DFT results

HSE gives VBO4 in I41/amd, No. 141 a calculated direct band gap of 2.43 eV.
r²SCAN gives KMo6S8 in R-3, No. 148 a maximum local moment m_max of 0.12 μB, a magnetic polarization J of 0.05 T, a spin polarization ratio at the Fermi energy (absolute value) of 40 % and a ferromagnetic stabilization energy relative to the lowest competing magnetic order of 5 meV per magnetic atom.
r2SCAN, for the best-conducting or the mean polarisation gives YPd2Ga3 in P6/mmm, No. 191 a ħω_p of the lowest plasmon (most conductive polarisation or polarisation average) of 14.17 eV.
r²SCAN gives Li17Sr6Si6 in Fm-3m (remark: the magnetic order is undecided) a maximum local moment m_max of 0.08 μB, a magnetic polarization J of 0.01 T and a spin polarization ratio at the Fermi energy (absolute value) of 0.0 %.
r2SCAN+rVV10 gives Rb3AuCl2 in P63/mcm, No. 193 an average volume per atom of 37 A^3/atom.
PET-OMAD predicts that TiTa2Re in Fm-3m, No. 225 has a (∂P/∂T)_V at 300 K (MLIP) of 3.89 MPa/K.
Boltzmann equation in PET-MAD, on a structure that the potential relaxed and DFT didn't predicts that AlTaO4 in I41md, No. 109 (temperature: 300, grain: 20) has a mean lattice thermal conductivity κL at 300 K (BTE, machine learning potential) of 12.11 W/(m·K), a largest principal value of the lattice thermal conductivity tensor at 300 K (machine learning interatomic potential, phonon BTE) of 14.33 W/(m·K), a lattice thermal conductivity along the least conductive direction at 300 K (BTE, machine-learned potential) of 10.99 W/(m·K), a lattice thermal conductivity anisotropy ratio κ_max/κ_min at 300 K (BTE, machine-learned potential) of 1.30, an orientation-averaged phonon thermal conductivity at 300 K excluding phonon-isotope scattering (BTE with MLIP force constants) of 12.11 W/(m·K) and a MLIP-BTE average phonon linewidth normalized by frequency at 300 K of 1.8 %. Measurements on AlTaO4 (C2/m) find a thermal conductivity of 3.9 W/(m K) (polycrystal, 94.5% dense, 298 K, laser flash with DSC heat capacity).
r2SCAN+rVV10 predicts that BaPb2As2 in P-3m1 has a formation enthalpy of -0.7 eV atom⁻¹.